Within PBEsol, BaCaNi (space group P2<sub>1</sub>/m) is found to have an energy of formation of -0.05 eV per atom.

RbLi2As (space group R-3m) (on the lattice of RbLi2Sb) was studied in HSE06, where its theoretical band gap equals 1.04 eV.

Within LDA, In<sub>2</sub>Al<sub>2</sub>PAs<sub>3</sub> (space group R3m) is found to have a volume of 24.3 Å³ per atom.

Rb<sub>2</sub>K<sub>2</sub>Sr<sub>3</sub>CaBi<sub>4</sub> (space group Fmm2) was studied in r²SCAN (remark: without LO-TO splitting), where its top optical phonon equals 176 cm⁻¹.

Within PBEsol, LuScV2O8 (space group I-4) is found to have an energy of formation of -2.97 eV per atom.

GaBNP (space group P3m1) (under 2 GPa) was studied in r²SCAN (remark: without LO-TO splitting), where its top optical phonon equals 881 cm⁻¹.

Within r2SCAN+rVV10, NbZn (space group P2<sub>1</sub>/m) is found to have a density of states within about 0.2 eV of the Fermi level of 0.605 states/eV per atom.

Within r²SCAN, AgAlTe2 (space group Pmn21) (+1.6% biaxial strain in the (100) plane, other dimensions held) is found to have an energy relative to the unstrained cell of 4.647 meV/atom and a mean in-plane stress, positive in tension of 1.443 GPa.

TaGeSi (space group I4mm) was studied in r²SCAN, where its resistivity from phonons at 300 K (in the basal plane) equals 9.083 μΩ cm, its resistivity from phonons at 300 K (along c) equals 12.60 μΩ cm, its electron-phonon coupling constant λ equals 0.288 and its electrons' mean free path at 300 K equals 13.78 nm. As measured, TaGeSi (P6222) has a resistivity of 60 μΩ cm (298 K).

Cu2ZnSiSe2Te2 (space group Fmm2) (+2% uniaxial strain along [001]) was studied in r²SCAN, where its volume equals 23.9 Å³ per atom.

Within HSE06, ZrPtPd<sub>2</sub> (space group P4/mmm) is found to have a theoretical band gap of 0.00 eV.

Heusler Co<sub>2</sub>MnGa (space group Fm-3m) ([110] axis strained uniaxially by +0.8%) was studied in HSE06 (remark: doubtful), where its volume equals 13.6 Å³ per atom.

Within PBEsol, AgZr<sub>6</sub>Al (space group P4/mmm) is found to have a volume of 20.4 Å³ per atom.

Within r²SCAN, Cd<sub>5</sub>Se<sub>4</sub>Te (space group R3m) is found to have a mean electron mass of 0.09 electron masses.

RhPt4Al5 (space group P4/m) was studied in PBEsol (remark: doubtful), where its density of states within about 0.2 eV of the Fermi level equals 0.328 states/eV per atom.

Within PBEsol, SnGe3Te4 (space group Pm-3m) (remark: doubtful: the cell and its end members may not have kept one structure) is found to have an energy of mixing from SnTe and GeTe in the Fm-3m structure of 23.72 meV/atom.

In3Ga3Sb2As4 (space group Cm) was studied in PBEsol, where its volume equals 27.2 Å³ per atom.

Within r²SCAN, cotunnite-type calcium fluoride is found to have a shear modulus (Hill average) of 36.37 GPa, a Young's modulus (Hill average) of 95.86 GPa, an energy relative to the fluorite structure of 35.62 meV/atom, a Poisson's ratio (Hill average) of 0.318 and a longitudinal speed of sound in a polycrystal of 6.234 km/s. In experiments on CaF2 (Fm-3m), the Young's modulus is 110 GPa and the longitudinal speed of sound is 6.679 km/s (295.5 K, Hill average of single-crystal constants). In experiments on CaF2 (fluorite, Fm-3m), the shear modulus is 42.5 GPa and the Poisson's ratio is 0.29.

Within SevenNet-l3i5 (machine-learned potential), BaCuGa (space group P-6m2) (remark: doubtful: it relaxed to a cell whose proportions differ from the given one's by over 8%) is found to have an energy of formation of -0.24 eV per atom.

irarsite (IrAsS) (space group P213) was studied in r2SCAN+rVV10, where its theoretical smallest direct gap equals 2.349 eV.

Within HSEsol, L12 Mn<sub>3</sub>Ge (space group Pm-3m) (-2% (001) biaxial strain) (remark: doubtful) is found to have a lowest optical phonon at the zone centre (negative if imaginary) of 157.4 cm⁻¹.

sulfur dioxide (space group C2/c) was studied in rVV10 (remark: without LO-TO splitting), where its top optical phonon equals 854 cm⁻¹. In the lab, SO2 (Aea2) shows a highest zone-centre phonon of 1322 cm⁻¹ (infrared absorption).

Within PBEsol, NaSc2NbO6 (space group R3) is found to have a bulk modulus of 133 GPa.

La<sub>4</sub>Se<sub>3</sub>SCl<sub>4</sub> (space group Pm) (+2.4% (001) biaxial strain) was studied in r²SCAN, where its volume equals 25.9 Å³ per atom.